DFT results

Cs2Ge2Cl3Br3 in Cm, #8 by DFT (LDA) -> VRH shear modulus G 14.75 GPa, VRH Young's modulus 36.75 GPa
In2AlAs2Sb in P3m1, #156 by PET-MAD-S 1.6 (machine-learned potential) -> VRH shear modulus G 25.36 GPa, VRH Young's modulus 65.81 GPa, elastic constant C11 89.28 GPa, elastic constant C12 36.55 GPa, elastic constant C13 32.45 GPa, elastic constant C33 107.6 GPa
Hg3SeTe2 in I-4m2, #119, in the unit cell of Cd3SeTe2 by DFT-PBEsol (remark: doubtful) -> VRH shear modulus G 12.86 GPa, VRH Young's modulus 35.43 GPa, elastic constant C11 71.28 GPa, elastic constant C12 31.69 GPa, elastic constant C13 43.15 GPa, elastic constant C33 57.29 GPa
ZnTiBr6 in R-3 by PET-MAD-S 1.6 (machine-learned potential) -> VRH shear modulus G 15.10 GPa, VRH Young's modulus 38.33 GPa, elastic constant C11 43.91 GPa, elastic constant C12 13.18 GPa, elastic constant C13 18.20 GPa, elastic constant C33 69.97 GPa
ScNiP in F-43m by PBEsol+U -> VRH shear modulus G 76.43 GPa, VRH Young's modulus 195.0 GPa, elastic constant C11 246.2 GPa, elastic constant C12 93.82 GPa, elastic constant C44 76.58 GPa
InBAsSb in R3m by MACE-MPA-0 (machine-learned potential) -> VRH shear modulus G 20.83 GPa, VRH Young's modulus 55.60 GPa, elastic constant C11 84.94 GPa, elastic constant C12 39.05 GPa, elastic constant C13 39.40 GPa, elastic constant C33 101.0 GPa
zinc-blende cadmium(II) oxide by DFT-PBE -> VRH shear modulus G 18.70 GPa, VRH Young's modulus 52.56 GPa, energy difference ΔE vs. the rock salt (B1) structure 15.82 meV atom⁻¹, Poisson's ratio (Hill) 0.405, polycrystalline longitudinal sound velocity 4.340 km/s, transverse sound velocity v_t of the polycrystalline aggregate 1.733 km/s
InAlP2 in P-4m2 by MACE-MPA-0+D3(BJ) (machine-learned potential) -> VRH shear modulus G 39.94 GPa, VRH Young's modulus 104.7 GPa, elastic constant C11 157.2 GPa, elastic constant C12 44.54 GPa, elastic constant C13 74.93 GPa, elastic constant C33 125.9 GPa
NbAs in I41md by PET-MAD-S 1.6 (machine-learned potential) -> VRH shear modulus G 85.87 GPa, VRH Young's modulus 217.4 GPa, elastic constant C11 257.3 GPa, elastic constant C12 134.3 GPa, elastic constant C13 107.5 GPa, elastic constant C33 198.2 GPa
BiRuFe2O6 in R3, #146 by PET-OMat-S (machine-learned potential) (remark: not the ground state) -> VRH shear modulus G 48.02 GPa, VRH Young's modulus 129.6 GPa, elastic constant C11 239.1 GPa, elastic constant C12 134.3 GPa, elastic constant C13 103.1 GPa, elastic constant C33 164.9 GPa
Fe5Pt3Ni2 in P4/mmm, #123 by PET-OMat-S (machine-learned potential) -> VRH shear modulus G 96.76 GPa, VRH Young's modulus 246.9 GPa, elastic constant C11 352.7 GPa, elastic constant C12 45.55 GPa, elastic constant C13 144.0 GPa, elastic constant C33 279.3 GPa
Al4As3Sb in Cm, #8 by PET-OMAD-S (machine-learned potential) -> VRH shear modulus G 34.03 GPa, VRH Young's modulus 86.33 GPa
Ni4TiAl3 in Im-3m, #229 by PET-OMat-S (machine-learned potential) -> VRH shear modulus G 61.79 GPa, VRH Young's modulus 163.7 GPa, elastic constant C11 200.8 GPa, elastic constant C12 133.1 GPa, elastic constant C44 92.35 GPa, Poisson's ratio (Hill) 0.325
CsPbCl3 in Pm-3m, on the lattice of CsHgCl3 by SCAN -> VRH shear modulus G 16.11 GPa, VRH Young's modulus 44.29 GPa, elastic constant C11 134.6 GPa, elastic constant C12 21.04 GPa, elastic constant C44 4.35 GPa [measured: unstrained CsPbCl3 (Pm-3m): C44 5.04 GPa (by ultrasound); unstrained CsPbCl3 (cubic perovskite, Pm-3m): shear modulus 5.67 GPa (single crystal, 323 K, isotropic Hill average from single-crystal elastic constants, ultrasonic pulse)]
SnGe in P6_3mc, #186 by MACE-MPA-0 (machine-learned potential) -> VRH shear modulus G 22.96 GPa, VRH Young's modulus 60.17 GPa, elastic constant C11 81.54 GPa, elastic constant C12 41.52 GPa, elastic constant C13 30.34 GPa, elastic constant C33 110.1 GPa
TiNbN2 in C2/m, #12 by PET-MAD-S 1.6 (machine-learned potential) -> VRH shear modulus G 135.9 GPa, VRH Young's modulus 348.9 GPa, Poisson's ratio (Hill) 0.283, polycrystalline longitudinal sound velocity 8.071 km/s, transverse sound velocity v_t of the polycrystalline aggregate 4.437 km/s, Debye temperature Θ_D from the average sound velocity 680.1 K